Simulation summary

monoclinic WO2(TeO3) (C2) by r2SCAN+D4 -> average volume per atom 13.6 Å³ per atom
rhombohedral CaIn2As2 (R-3m) by r2SCAN+rVV10 -> average volume per atom 26.5 Å³ per atom
orthorhombic IrSbS (Pca21) by DFT (r2SCAN) -> average volume per atom 18.7 Å³ per atom; vs observed: volume 18.23 Å³/atom (diffraction)
cubic Os2VAl (Pm-3m) by DFT (r2SCAN) -> average volume per atom 13.5 Å³ per atom
Ti2Zn4O (P-3m1) by DFT (r2SCAN) -> average volume per atom 13.4 Å³ per atom
PdCl2 (C2/m) by DFT (PBE) -> average volume per atom 33.7 Å³ per atom; vs observed: PdCl2 (Pnnm): volume 23.33 Å³/atom (diffraction)
orthorhombic TbCoO3 (Pnma) by r2SCAN+U -> average volume per atom 10.3 Å³ per atom; vs observed: volume 10.42 Å³/atom (diffraction)
tetragonal TlAlTe2 (I-4m2) by r2SCAN+rVV10 -> average volume per atom 31.8 Å³ per atom
orthorhombic RbLuF4 (Cmcm) by hybrid DFT (HSE06) -> average volume per atom 20.2 Å³ per atom
rhombohedral KYO2 (R-3m) by r2SCAN+rVV10 -> average volume per atom 15.8 Å³ per atom
hexagonal VWB4 (P63mc), without spin polarization by DFT (PBE) -> average volume per atom 8.8 Å³ per atom
B19 WIr (Pmma) by DFT (r2SCAN) -> average volume per atom 14.9 Å³ per atom; vs observed: volume 14.78 Å³/atom (diffraction)